rev-vdW-DF2 run on SnGe4Si (space group Pm), antimony dopant on a tin site (next to 3 Ge and 1 Si), site fraction 1/4 finished: density of states N(E) averaged over approximately EF ± 0.4 eV = 0.184 states/eV per atom
DFT-PBEsol run on MnNi3Zn2 (space group P-3m1), Al substituting for Ni (next to 1 Mn and 7 Zn), 1 in 18 finished: density of states N(E) averaged over approximately EF ± 0.4 eV = 0.566 states/eV per atom, near-EF spin polarization = -14.94 %, maximum atom-resolved spin moment = 3.278 μB
DFT-r2SCAN run on CsUTiTe5 (space group Pmma), neutral Cs vacancy, 32-atom cell finished: density of states N(E) averaged over approximately EF ± 0.4 eV = 0.520 states/eV per atom, near-EF spin polarization = 43.71 %, M_tot per cell = 9.426 μB, maximum atom-resolved spin moment = 2.104 μB
DFT-r2SCAN run on Pd4MgSb (space group C2/m), neutral palladium-on-magnesium antisite defect, supercell of 36 atoms finished: density of states N(E) averaged over approximately EF ± 0.4 eV = 0.396 states/eV per atom
DFT-r2SCAN run on Ca3YIn12 (space group P4/mmm), neutral Ca interstitial, 32-atom cell finished: density of states N(E) averaged over approximately EF ± 0.4 eV = 0.428 states/eV per atom
DFT-PBEsol run on BaRhF6 (space group R-3m), S substituting for F, 1 in 18 finished: density of states N(E) averaged over approximately EF ± 0.4 eV = 0.527 states/eV per atom, near-EF spin polarization = -28.43 %, M_tot per cell = 1.994 μB, maximum atom-resolved spin moment = 0.508 μB
r²SCAN+SOC run on Ti4HfC2N3 (space group R3m), phosphorus dopant on a carbon site (next to 6 Ti), site fraction 1/8 finished: density of states N(E) averaged over approximately EF ± 0.4 eV = 0.336 states/eV per atom
DFT-PBEsol run on ordered Ge0.5Si5.5C (space group Cm), neutral silicon-site vacancy (site 11 of 11), supercell of 28 atoms finished: density of states N(E) averaged over approximately EF ± 0.4 eV = 0.182 states/eV per atom
DFT-r2SCAN run on NiMn5S8 (space group I-4m2), zinc dopant on a manganese site (4-fold site), site fraction 1/10 finished: density of states N(E) averaged over approximately EF ± 0.4 eV = 0.381 states/eV per atom, near-EF spin polarization = 95.59 %, M_tot per cell = 23 μB, maximum atom-resolved spin moment = 4.044 μB
r²SCAN-L run on Ta2Ti2C3 (space group P-1), tin dopant on a tantalum site, site fraction 1/8 finished: density of states N(E) averaged over approximately EF ± 0.4 eV = 0.351 states/eV per atom
DFT-PBEsol run on AlGaMn (space group P4_2/mmc) finished: density of states N(E) averaged over approximately EF ± 0.4 eV = 0.567 states/eV per atom, near-EF spin polarization = 3.21 %, maximum atom-resolved spin moment = 1.350 μB
r²SCAN+rVV10 run on Ge3Si2C (space group P3m1), neutral silicon-on-germanium antisite defect (next to 1 C), supercell of 54 atoms finished: density of states N(E) averaged over approximately EF ± 0.4 eV = 0.094 states/eV per atom
rMS-RPBEl run on In9Y2Ca (space group P4/mmm), neutral indium-site vacancy (site 2 of 4), supercell of 24 atoms (remark: doubtful) finished: density of states N(E) averaged over approximately EF ± 0.4 eV = 0.480 states/eV per atom
rev-vdW-DF2 run on Al4Hf2ZrC6 (space group R3m), Pb substituting for Al (site 3 of 4), 1 in 16 finished: density of states N(E) averaged over approximately EF ± 0.4 eV = 0.121 states/eV per atom
DFT-r2SCAN run on Al6Cu2NiPt (space group P3m1), neutral aluminum-site vacancy (site 3 of 6), supercell of 30 atoms finished: density of states N(E) averaged over approximately EF ± 0.4 eV = 0.218 states/eV per atom
vdW-DF3-opt1 run on Mo4Al3 (space group I4/mmm), Ga substituting for Al (next to 8 Al and 6 Mo), 1 in 15 finished: density of states N(E) averaged over approximately EF ± 0.4 eV = 0.545 states/eV per atom
DFT-HSE06 run on Al6Ni3CoRu2 (space group P3m1), neutral aluminum-on-ruthenium antisite defect (next to 8 Al, 3 Ni and 3 Ru), supercell of 48 atoms finished: density of states N(E) averaged over approximately EF ± 0.4 eV = 0.289 states/eV per atom
HISS run on PdLa2As2 (space group P6_3/mmc), nickel dopant on a palladium site, site fraction 1/6 finished: density of states N(E) averaged over approximately EF ± 0.4 eV = 0.133 states/eV per atom
SG4 run on BiSn5Sb4 (space group Fmmm) finished: density of states N(E) averaged over approximately EF ± 0.4 eV = 0.523 states/eV per atom
DFT-r2SCAN run on In6Mg2Sr (space group Immm), neutral indium-site vacancy (5-fold site), supercell of 36 atoms (remark: doubtful: a label or description may not fit the structure that was computed) finished: density of states N(E) averaged over approximately EF ± 0.4 eV = 0.364 states/eV per atom
OFR2 run on BaYB12 (space group Fm-3m), La substituting for Ba, 1 in 4 finished: density of states N(E) averaged over approximately EF ± 0.4 eV = 0.097 states/eV per atom
r²SCAN+D3(BJ)-ATM run on Zr3S (space group P1), neutral sulfur interstitial, supercell of 32 atoms finished: density of states N(E) averaged over approximately EF ± 0.4 eV = 0.707 states/eV per atom
TASK run on tetragonal iron disilicide finished: density of states N(E) averaged over approximately EF ± 0.4 eV = 0.353 states/eV per atom
DFT-r2SCAN run on Co2IrTi (space group P4/mmm) (remark: doubtful: a missing or small moment may come from starting with too little spin, or none) finished: density of states N(E) averaged over approximately EF ± 0.4 eV = 0.993 states/eV per atom
DFT (LDA) run on Mg2Pd3Cu3 (space group Pmmm), Ag substituting for Cu (next to 4 Cu, 4 Mg and 4 Pd), 1 in 12 finished: density of states N(E) averaged over approximately EF ± 0.4 eV = 0.251 states/eV per atom
HISS run on Nb2Ti3C4 (space group C2/m), nitrogen dopant on a carbon site (next to 1 Nb and 5 Ti), site fraction 1/12 finished: density of states N(E) averaged over approximately EF ± 0.4 eV = 0.274 states/eV per atom
DFT-r2SCAN run on NiOsAl4B4 (space group P4/m) finished: density of states N(E) averaged over approximately EF ± 0.4 eV = 0.214 states/eV per atom, E_mix (ref. NiAl2B2 and OsAl2B2, both P4/mbm) = -1.058 meV/atom
HISS run on Pb3Zr5Sb (space group P6_3/mcm), neutral zirconium-on-lead antisite defect, supercell of 36 atoms finished: density of states N(E) averaged over approximately EF ± 0.4 eV = 0.424 states/eV per atom
HISS run on ordered Ta1.6Nb0.4C (space group P-1), hafnium dopant on a tantalum site (site 1 of 4), site fraction 1/16 finished: density of states N(E) averaged over approximately EF ± 0.4 eV = 0.180 states/eV per atom
optB88-vdW run on Nb4Hf2CN5 (space group P3m1), neutral niobium-site vacancy (site 4 of 4), supercell of 48 atoms finished: density of states N(E) averaged over approximately EF ± 0.4 eV = 0.308 states/eV per atom
r²SCAN+rVV10 run on V2WO6 (space group P4_2/mnm) finished: density of states N(E) averaged over approximately EF ± 0.4 eV = 0.375 states/eV per atom, near-EF spin polarization = 99.05 %, maximum atom-resolved spin moment = 1.550 μB; vs measured: ordered moment 0.9 μB (for V, neutron powder diffraction)
r²SCAN+SOC run on BiAg5Te6 (space group C2/m), neutral tellurium interstitial, supercell of 36 atoms finished: density of states N(E) averaged over approximately EF ± 0.4 eV = 0.463 states/eV per atom